## ordered Sn0.5Ge0.5O2 (I-4m2)
HSE06@PBE results
theoretical lowest direct bandgap: 3.615 eV

## NbZn2 (Fd-3m)
PBE results
lowest Γ-point phonon frequency excluding acoustic modes (imaginary reported as negative): 98.84 cm⁻¹

## wurtzite indium(III) antimonide, started as Cmc21
PBEsol results
density ρ: 5.668 g/cm³
mean nearest-neighbour distance: 2.821 angstrom
unit-cell parameter a: 4.599 angstrom
c-axis length: 7.567 angstrom
shortest In–X distance (X any atom): 2.821 angstrom
measured: InSb (F-43m): density = 5.77 g/cm³ (300 K); InSb (P63mc): a = 4.571, c = 7.522 Å (nanostructure, X-ray diffraction)

## ordered Cd0.75Zn0.25S (P-4m2)
r2SCAN+D3(BJ) results
theoretical lowest direct bandgap: 1.728 eV

## NiAs-type PtSn, -3.6% biaxial strain in the (0001) plane
PBE results
electronic DOS in a window of about ±0.2 eV centered on the Fermi energy: 0.420 states/eV per atom
mean Fermi velocity ⟨vF⟩: 8.215 10⁵ m/s
ΔE vs. the undeformed cell: 41.66 meV per atom
mean in-plane stress σ∥ (positive = tensile): -8.660 GPa

## sphalerite-type cadmium telluride, +3% biaxial strain in the (001) plane
PET-OMAD-S (machine-learned potential) results
lowest Γ-point phonon frequency excluding acoustic modes (imaginary reported as negative): 135.4 cm⁻¹
lattice thermal conductivity (κxx + κyy + κzz)/3 at room temperature: 6.023 W/(m K)
phonon thermal conductivity κph in the plane normal to c at room temperature: 6.186 W/(m K)
κph ∥ c at room temperature: 5.697 W/(m K)
isotropic average of the lattice thermal conductivity tensor at room temperature in the absence of isotopic disorder: 6.147 W/(m K)
measured: unstrained CdTe (F-43m): thermal conductivity = 0.06 W/(cm K) (300 K), thermal conductivity = 0.06 W/(cm K), or 6 W/(m K) (298 K, approximate value); unstrained CdTe (sphalerite, F-43m): thermal conductivity = 5.85 W/(m K) (300 K)

## beta-lithium aluminide, -3% uniaxial strain along [111]
PBE+D4 results
electronic DOS in a window of about ±0.2 eV centered on the Fermi energy: 0.169 states/eV per atom
mean Fermi velocity ⟨vF⟩: 5.660 10⁵ m/s
ΔE vs. the undeformed cell: 5.667 meV per atom
uniaxial stress (+ tensile, − compressive): -4.320 GPa

## hafnium monoboride (Fm-3m), on the lattice of HfC
WC results
electronic DOS in a window of about ±0.2 eV centered on the Fermi energy: 0.477 states/eV per atom
mean Fermi velocity ⟨vF⟩: 7.443 10⁵ m/s

## B2NP (P3m1), +2.4% uniaxial strain along [1-100]
PBEsol on HSE06 bands+SOC results
μh (300 K, directional average): 418.7 cm²/Vs
hole mobility parallel to the applied stress at room temperature: 254.9 cm²/Vs
average μh normal to the stress axis at room temperature: 500.6 cm²/Vs

## potassium tantalum oxide (Pm-3m)
WC results
electron effective mass: 0.39 m_0
measured: electron mass = 0.5 m_e (density-of-states, degenerate n-type, Schottky barrier tunnelling)

## hcp zinc (P6_3/mmc), +1.2% biaxial strain in the (0001) plane
PBEsol results
unit-cell parameter a: 2.665 angstrom
c-axis length: 4.600 angstrom
density ρ: 7.673 g/cm³
mean nearest-neighbour distance: 2.665 angstrom
smallest first-neighbour distance of zinc: 2.665 angstrom
distance from Zn to its farthest first-shell neighbor: 2.767 angstrom
measured: unstrained Zn (hex, P63/mmc): a = 2.66 Å; unstrained Zn (hexagonal close-packed, P63/mmc): density = 7.14 g/cm³

## epsilon-titanium dihydride
LDA results
remark: doubtful
mean Fermi velocity ⟨vF⟩: 2.314 10⁵ m/s

## Ti4CN3 (Pm-3m)
LAK results
atomic volume: 9.9 Å3/atom

## HfTiN2 (P-6m2)
PBEsol results
remark: doubtful
mean Fermi velocity ⟨vF⟩: 4.209 10⁵ m/s

## AlBPSb (P3m1), at 9 GPa
PBEsol results
directional harmonic mean hole mass ⟨1/mh*⟩⁻¹: 0.305 m_0

## B1 rubidium fluoride, at 3 GPa
PBE results
remark: without LO-TO splitting
highest phonon wavenumber at q = 0 (without LO–TO splitting): 172 cm⁻¹
measured: RbF (Fm-3m) at ambient pressure: highest zone-centre phonon = 156 cm⁻¹ (far-infrared reflection)

## Li2PtIn (F-43m)
PET-OMAD-S (machine-learned potential) results
Voigt–Reuss–Hill shear modulus: 20.99 GPa
VRH-averaged elastic modulus E: 57.78 GPa
C11: 87.09 GPa
C12: 73.48 GPa
C44: 42.55 GPa
Poisson's ratio νH in the Hill approximation: 0.377

## Mo2RuCu (P4mm)
PBEsol results
electronic DOS in a window of about ±0.2 eV centered on the Fermi energy: 1.012 states/eV per atom
mean Fermi velocity ⟨vF⟩: 2.589 10⁵ m/s
Voigt–Reuss–Hill shear modulus: 63.06 GPa
VRH-averaged elastic modulus E: 175.2 GPa
C11: 316.6 GPa
C12: 262.7 GPa

## Li4SO (P4/mmm)
PBEsol results
frequency of the highest optical mode at Γ in the computed cell: 651.2 cm⁻¹

## ordered Ga0.5In0.5P (P3m1)
PBEsol results
incompressibility: 73 GPa

## GaBNAs (P-6m2), +1% biaxial strain in the (0001) plane
LDA results
ΔE vs. the undeformed cell: 5.120 meV per atom
mean in-plane stress σ∥ (positive = tensile): 5.312 GPa

## rutile magnesium fluoride (P4_2/mnm)
PBEsol results
unit-cell parameter a: 4.637 angstrom
c-axis length: 3.063 angstrom
density ρ: 3.142 g/cm³
mean nearest-neighbour distance: 1.989 angstrom
measured: a = 4.621 Å (tetragonal), density = 3.18 g/cm³ (Irtran 1)

## Cs2AgSbCl6 double perovskite (Fm-3m), +3.6% biaxial strain in the (111) plane
PBEsol+D3 results
electron effective mass: 0.35 m_0

## calcite-type scandium borate
PBE results
electron effective mass: 1.55 m_0

## LiBGeO4 (I-4), -0.8% biaxial strain in the (001) plane
PBEsol results
εzz (z normal to the (001) plane): 0.829 %

## w-aluminum nitride, +3% biaxial strain in the (0001) plane
LDA (VWN) results
directional harmonic mean hole mass ⟨1/mh*⟩⁻¹: 0.647 m_0

## rock-salt lanthanum phosphide, at 8 GPa
BLYP results
remark: doubtful
electronic DOS in a window of about ±0.2 eV centered on the Fermi energy: 0.096 states/eV per atom

## ordered In0.5Al0.5P (P-4m2), +1.6% uniaxial strain along [110]
PBE results
ΔE vs. the undeformed cell: 1.259 meV per atom
uniaxial stress (+ tensile, − compressive): 1.160 GPa

## ordered Hg0.5Cd0.5Te (P-4m2)
PET-OMAD-S (machine-learned potential) results
atomic volume: 34.4 Å3/atom

## NiAl2 (P-3m1)
MACE-MPA-0 (machine-learned potential) results
lowest Γ-point phonon frequency excluding acoustic modes (imaginary reported as negative): 148.7 cm⁻¹

## rock-salt lithium iodide
PBEsol results
unit-cell parameter a: 5.902 angstrom
density ρ: 4.323 g/cm³
mean nearest-neighbour distance: 2.951 angstrom
smallest first-neighbour distance of iodine: 2.951 angstrom
distance from I to its farthest first-shell neighbor: 2.951 angstrom
measured: a = 6.012 Å (NaCl structure, 298 K), density = 4.06 g/cm³ (activated scintillator)

## CaCu2 (I4/mmm)
PET-MAD-S 1.6 (machine-learned potential) results
Voigt–Reuss–Hill shear modulus: 26.00 GPa
VRH-averaged elastic modulus E: 67.68 GPa
C11: 76.85 GPa
C12: 55.56 GPa
C13: 35.23 GPa
C33: 106.1 GPa